Computed values

Formula & Symmetry & System & experiment & Method & Result \\
\hline
ordered Ga0.75Al0.25As & Pm, monoclinic & +1% biaxial strain in the (001) plane & - & PET-MAD-S 1.6 (machine-learned potential) & ΔE vs. the undeformed cell 2.189 meV/atom; mean in-plane stress (negative in compression) 1.513 GPa \\
stannic oxide (SnO2) & C2, monoclinic & - & SnO2 (tetragonal, P42/mnm): density = 6.9 g/cm³ & GGA-PBEsol & unit-cell parameter a 8.695 Å; unit-cell edge length b 14.13 Å; lattice constant c 5.746 Å; density 3.100 g/cm3; ⟨dNN⟩ 1.948 Å; angle between the a and c axes of the conventional cell 113.8 deg \\
CdI2-type ferrous bromide & - & +1% uniaxial strain along [11-20], other dimensions held & unstrained FeBr2 (P-3m1): saturation moment per atom = 1.416 μB (in a saturating field, 4.2 K, magnetization above the metamagnetic transition at 3.15 T) & DFT-LDA & magnetization M 1.33 Bohr magnetons per atom \\
EuGeN2 & P3m1, trigonal & +2% biaxial strain in the (0001) plane & - & PET-OMat-S (machine-learned potential) & ΔE vs. the undeformed cell 2.532 meV/atom; mean in-plane stress (negative in compression) 0.729 GPa \\
AlB2-type hafnium diboride & P6/mmm, hexagonal & +1.5% uniaxial strain along [0001] & - & GGA-PBE & D(E) averaged from about 0.2 eV below to about 0.2 eV above EF 0.095 states/eV per atom; ΔE vs. the undeformed cell 2.605 meV/atom; σ_uniaxial (tensile > 0) 5.852 GPa \\
MgFe2B2 & I4/mmm & on the lattice of LuFe2B2 & - & LDA (VWN) & D(E) averaged from about 0.2 eV below to about 0.2 eV above EF 0.515 states/eV per atom; spin polarization ratio near the Fermi energy -20.10 %; max. atomic spin moment ms 1.384 μB \\
GeSi2N4 & Cc, monoclinic & -2% biaxial strain in the (001) plane & - & GGA-PBE & average volume per atom 10.1 A^3/atom \\
LuBiTa2Se8 & Cm, monoclinic & - & - & GGA-PBE & calculated bandgap energy 0.52 eV \\